Computed values

formula; space group; case; theory; result; observed
fcc Pd; -; neutral interstitial boron, supercell size: 27 atoms; PBE; largest shift of a host atom 0.075 Å; -
orthorhombic W-Mo compound W3Mo5; Pmmm; -; optB88-vdW; density of states within about 0.4 eV of the Fermi level 0.600 states/eV per atom; -
monoclinic Hf-Zr-Au-Cu compound Hf2Zr2AuCu; C2/m; -; PET-MAD-S 1.6 (machine-learned potential); "shear modulus (Hill average) 43.78 GPa; Young's modulus (Hill average) 115.5 GPa"; -
orthorhombic HfPdSi (hafnium palladium silicide); Pnma; -; PBEsol; "lattice constant a 6.519 Å; lattice constant b 3.852 Å; lattice constant c 7.518 Å"; a = 6.57, b = 3.874, c = 7.565 Å (diffraction, on the paper's own axes)